Computed values

compound & space group & system & method & remark & result & expt. \\
\hline
Zr₈TaW & P-1 & - & DFT-PBEsol & doubtful: the cell and its end members may not have kept one structure & enthalpy of mixing ΔH_mix from the I4/m end members Zr₄W and Zr₄Ta -2.408 meV/atom & - \\
Mo₂IrNi & P4/mmm & - & DFT-r2SCAN & - & atomic volume 13.9 Å³ per atom & - \\
Fr₂K₄I₄BrCl & Cm & - & TM & doubtful & orientationally averaged effective hole mass (harmonic average) 1.732 m₀ & - \\
WSe₃ & Imma & - & DFT-PBEsol & - & DOS within ~0.4 eV of E_F 0.536 states/eV per atom; highest Gamma-point phonon wavenumber of the calculated cell 294.1 cm-1 & - \\
AlCu & P2₁/m & - & DFT-PBEsol & - & calculated E_g 0.00 eV & AlCu (body-centered orthorhombic): band gap 0 eV (metallic, no gap) \\
Pb₂SnSSe₂ & I4mm & - & DFT-HSE06 & - & ΔH_f -0.52 eV per atom & - \\
Mo₃S₃Se₂Te & P3m1 & - & rVV10 & - & DOS within ~0.2 eV of E_F 0.472 states/eV per atom; polycrystalline shear modulus in the Voigt-Reuss-Hill approximation 23.88 GPa; Hill Young's modulus E_H 61.35 GPa; second-order elastic constant C11 148.2 GPa; second-order elastic constant C12 10.89 GPa; second-order elastic constant C13 26.72 GPa & - \\
MgZn2Cd3Se3Te3 & Cm & - & DFT-HSE06 & - & orientationally averaged effective hole mass (harmonic average) 0.280 m₀; enthalpy of mixing ΔH_mix from the R3m end members MgCdSeTe and ZnCdSeTe 0.289 meV/atom & - \\
Ca2SrO3 & P-3m1 & - & DFT (LDA) & - & orientationally averaged effective hole mass (harmonic average) 0.805 m₀; polycrystalline shear modulus in the Voigt-Reuss-Hill approximation 76.73 GPa; Hill Young's modulus E_H 189.6 GPa; second-order elastic constant C11 215.4 GPa; second-order elastic constant C12 67.76 GPa & - \\
SrSn₃Se₄ & Cmmm & - & DFT-HSE06 & doubtful: the gap is so narrow that the bands may be inverted & m_e* 0.07 m₀ & - \\
InAlN₂ & I-42d & -1.5% uniaxial strain along [001], other dimensions held & DFT-r2SCAN & - & strain energy 2.245 meV/atom; uniaxial stress (tension positive) -3.453 GPa & - \\
Pt3Se4Te2 & P3m1 & at 0.5 GPa & r2SCAN+D3(BJ) & - & volume change -1.185 % & - \\
CaC₂N₂Se₂ & C2/c & +2.4% uniaxial strain along [010] & r2SCAN0 & - & calculated E_g 5.05 eV & - \\
alpha-cristobalite GeO2 & P41212 & - & DFT-r2SCAN & - & lowest q = 0 optical phonon frequency ν_opt (minus sign if imaginary) 71.52 cm-1; average electronic part of the relative permittivity 2.776; static refractive index n(0) averaged over directions 1.666; n_e − n_o -0.005 & GeO2 (P42/mnm): electronic permittivity 4.4 (along c); GeO2 (hexagonal, P3121): size of the birefringence 0.04; GeO2 (quartz, P3121): refractive index 1.735 \\
InAl₃N₂As₂ & P3m1 & +1.2% shear strain between [1-100] and [11-20] & DFT-r2SCAN & - & lowest q = 0 optical phonon frequency ν_opt (minus sign if imaginary) 58.71 cm-1 & - \\
CaGa₃Al₄ & P4/mmm & - & vdW-DF-cx & - & atomic volume 19.8 Å³ per atom & - \\
Cs2Li2SSe & P4mm & - & DFT-HSE06 & - & calculated E_g (direct) 3.416 eV & - \\
Ga₃Al₅Sb₈ & R3m & - & DFT-PBEsol & - & ΔH_f -0.12 eV per atom & - \\
NaAuICl & R3m & - & WC & - & atomic volume 34.8 Å³ per atom & - \\
TlLiMg3O4 & Cm & - & DFT-r2SCAN & - & average electronic part of the relative permittivity 4.134; static refractive index n(0) averaged over directions 2.033 & - \\
Cd₇S₂Se₃Te₂ & R3m & - & Stillinger-Weber (force field) & - & polycrystalline shear modulus in the Voigt-Reuss-Hill approximation 27.99 GPa; Hill Young's modulus E_H 70.88 GPa; second-order elastic constant C11 87.49 GPa; second-order elastic constant C12 31.36 GPa; second-order elastic constant C13 30.04 GPa; second-order elastic constant C33 97.45 GPa & - \\
Ga₂B₂As₃Sb & R3m & - & DFT-PBEsol & - & second-order elastic constant C44 50.94 GPa; Poisson's ratio (Voigt–Reuss–Hill average) 0.225; H_V (empirical estimate) 8.836 GPa; longitudinal wave velocity of the polycrystalline aggregate 5.468 km/s; transverse wave speed c_T in a polycrystalline solid 3.255 km/s; Debye temperature Θ_D from the average sound velocity 401.5 K & - \\
PdAl₆Ge₂ & P-62m & - & DFT-PBEsol & - & ΔH_f -0.20 eV per atom & - \\
RbSi & P-62m & - & DSH & - & calculated E_g (direct) 2.636 eV & - \\